NaCl-type CdTe by rMS-RPBEl -> volume 28.2 Å3/atom; vs observed: CdTe (F-43m): volume 34.01 Å³/atom (diffraction)
Fe$_{2}$Ni (space group Pnma, #62) by EAM (force field) (remark: doubtful: it relaxed to a cell whose proportions differ from the given one's by over 8%) -> shear modulus (VRH average) 103.4 GPa, aggregate Young's modulus Y (VRH) 267.0 GPa, Poisson's ratio ν$_{H}$ in the Hill approximation 0.291, polycrystalline longitudinal elastic wave velocity v$_{l}$ 6.398 km/s, polycrystalline transverse sound velocity 3.474 km/s, θ$_{D}$ from elastic constants 518.8 K; vs observed: Fe2Ni (alloy, Fm-3m): Debye temperature 372.7 K (from elastic constants, from ultrasonic elastic constants at 298 K)
Pb$_{4}$SnSe$_{2}$Te$_{3}$(100) slab (space group Imm2, #44), 8.9 Å film by PET-OMat-S (machine-learned potential) -> surface energy 0.19 J/m²
SrRh6GeAs3 (space group P-6m2) by DFT (LDA) -> electronic density of states near the Fermi level (within about 0.4 eV) 0.470 states/eV per atom
AgCu$_{3}$(101) slab (space group P4/nmm, #129), 8.0 Å film by DFT-PBEsol -> surface energy 1.61 J/m²
CoPtCu4 (space group P-3m1), (11-20) surface, 7.8 Å film by r2SCAN+rVV10 -> E$_{vac}$ − E$_{F}$ 4.60 eV
In$_{3}$Ga$_{3}$As$_{2}$Sb$_{4}$ (space group P3m1, #156) by DFT (r2SCAN) -> a-axis lattice constant 4.364 angstrom, c-axis length 21.71 angstrom
Ba2HgS3 (space group Pnma), P substituting for S (site 3 of 3), 8.33% P by DFT (r2SCAN) -> a-axis lattice constant 9.004 angstrom, b lattice parameter 4.384 angstrom, c-axis length 17.44 angstrom, ⟨d$_{NN}$⟩ at the dopant site 2.460 angstrom, per-atom volume change ΔV/V$_{0}$ 0.715 %
HgTeSe$_{2}$, $\mathrm{S_{Se}}$ in a sheet, 1 in 24 by hybrid DFT (HSE06) -> E$_{vac}$ − E$_{VBM}$ 5.89 eV
Y$_{4}$In$_{5}$Se$_{3}$ (space group C2/m, #12) by DFT (r2SCAN) -> formation enthalpy -1.04 eV per atom
Ti3VN4 (space group Cmmm), neutral V vacancy, 32-atom cell, from the pure elements by mBEEF (remark: doubtful: it includes the strain energy of another functional's geometry) -> ΔE$_{f}$ 1.28 eV
antiperovskite Ca$_{3}$GeN, $\mathrm{Ge_{N}}^{0}$, 35-atom cell by DFT (LDA) -> electronic density of states near the Fermi level (within about 0.4 eV) 0.637 states/eV per atom